How well do first-principles methods describe MgRh6P4 (P-6m2)?

### Volume
| source | value | notes |
|---|---|---|
| PET-MAD-S 1.6 (machine-learned potential) | 13.74 Å³/atom | calculated |
| r2SCAN | 13.73 Å³/atom | calculated |
| MACE-MPA-0 (machine-learned potential) | 14.11 Å³/atom | calculated |
| PBE | 13.98 Å³/atom | calculated |
| PBEsol | 13.53 Å³/atom | calculated |
| r2SCAN+rVV10 | 13.63 Å³/atom | calculated |
| measured | 13.69 Å³/atom | diffraction |

### Lattice constant a
| source | value | notes |
|---|---|---|
| r2SCAN | 7.027 Å | calculated |
| PBEsol | 6.991 Å | calculated |
| measured | 7.029 Å | diffraction |

### Lattice constant c
| source | value | notes |
|---|---|---|
| PBEsol | 3.516 Å | calculated |
| r2SCAN | 3.533 Å | calculated |
| measured | 3.519 Å | X-ray diffraction |